Computed values

formula; symmetry; system; lab value; method; mean atomic volume [A^3/atom]
tetragonal rubidium nitride RbN2; I4/mmm; +0.75% isotropic strain within the (100) plane; -; PET-OMat-S (machine-learned potential); 23.1
orthorhombic Ni3Cu3Sn2 intermetallic; Amm2; -1.2% isotropic strain within the (100) plane; -; PBE; 13.6
bcc antimony; -; -; Sb (R-3m): volume 30.14 Å³/atom (diffraction); PBE+D3; 27.1
In4Al2P3As3; Pmm2; -1% biaxial strain in the (001) plane; -; PBEsol; 24.7
tetragonal titanium iridium oxide TiIrO4; I-4m2; -; -; CHGNet 0.3.0 (machine-learned potential); 12.0
corundum (alumina); -; -; volume 8.50 Å³/atom (diffraction); PBE; 8.8
tetragonal potassium copper iron bromide K2CuFeBr6; P4/mmm; -; -; AM05; 27.6
Al3InN4; Pmmm; -; -; PBEsol; 9.5
orthorhombic GeSiO4; P2_12_12; +1.2% isotropic strain within the (100) plane; -; PET-OMAD-S (machine-learned potential); 8.6
L12 Fe3Ge; -; uniaxially strained by -1% along [110]; unstrained Fe3Ge (P63/mmc): volume 12.21 Å³/atom (diffraction); PBEsol; 11.6
rhombohedral gallium aluminum antimonide GaAlSb2; R3m; -; -; PBE; 30.2
CoNi2Si6; I4/mmm; -1% biaxial strain in the (110) plane; -; PBE; 13.0